DFT results

- NaIO3 (space group Pnma): DFT-r2SCAN formation energy -0.96 eV per atom [measured: formation enthalpy = -481.8 kJ/mol (298.15 K, National Bureau of Standards evaluation of thermochemical measurements)]
- Na4Ge2Te5 (space group P-1): r²SCAN+rVV10 formation energy -0.70 eV per atom
- magnesium manganese oxide (MgMnO3) (space group Pnma): r²SCAN+U formation energy -2.32 eV per atom
- Sr2IBrF2 (space group P4mm): r²SCAN+rVV10 formation energy -3.29 eV per atom
- Ti10GeBi6 (space group P-31m): DFT-r2SCAN formation energy -0.27 eV per atom
- C18H24MgN2O10 (space group P-1): r²SCAN+rVV10 formation energy -0.58 eV per atom
- Tl3Pb2NpSe6 (space group C2/m): r²SCAN+rVV10 formation energy -0.80 eV per atom
- Pd6B (space group C2/c): DFT-r2SCAN formation energy -0.20 eV per atom
- BaSr2Mg3 intermetallic (space group P4/mmm): DFT-r2SCAN formation energy -0.05 eV per atom
- lanthanum iron tin oxide (LaFe2SnO6) (space group P1): r²SCAN+U formation energy -2.23 eV per atom
- calcium yttrium phosphide (CaY2P) (space group R-3m): r²SCAN+rVV10 formation energy -0.88 eV per atom
- Sc3Rh2Ga9 intermetallic (space group Immm): DFT-r2SCAN formation energy -0.67 eV per atom
- francium strontium bismuth antimonide (Fr2Sr2BiSb) (space group P4mm): r²SCAN+rVV10 formation energy -0.93 eV per atom
- Ti2Ni2Cu2InAl (space group P-4m2): DFT-r2SCAN formation energy -0.39 eV per atom
- MgRu4Sn3 intermetallic (space group I4/mmm): DFT-r2SCAN formation energy -0.16 eV per atom
- MgAg5Zn2 intermetallic (space group I4/mmm): DFT-r2SCAN formation energy -0.05 eV per atom
- Na3Np2PuS6 (space group C2/m): DFT-r2SCAN formation energy -1.94 eV per atom
- W3Ga intermetallic (space group Pm-3n): DFT-r2SCAN formation energy 0.04 eV per atom
- La4GeSbTe2 (space group P2/m): r²SCAN+rVV10 formation energy -1.62 eV per atom
- thorium plutonium oxide (ThPuO4) (space group R-3m): r²SCAN+U formation energy -3.94 eV per atom
- Sr3Ru2Ge7 (space group Cmmm): DFT-r2SCAN formation energy -0.39 eV per atom
- Sc3Ru2 intermetallic (space group I4/mmm): DFT-r2SCAN formation energy -0.56 eV per atom
- cesium sodium selenide (Cs3NaSe2) (space group Ibam): r²SCAN+rVV10 formation energy -1.28 eV per atom
- Ca2HoSbO6 (space group R3): DFT-r2SCAN formation energy -2.94 eV per atom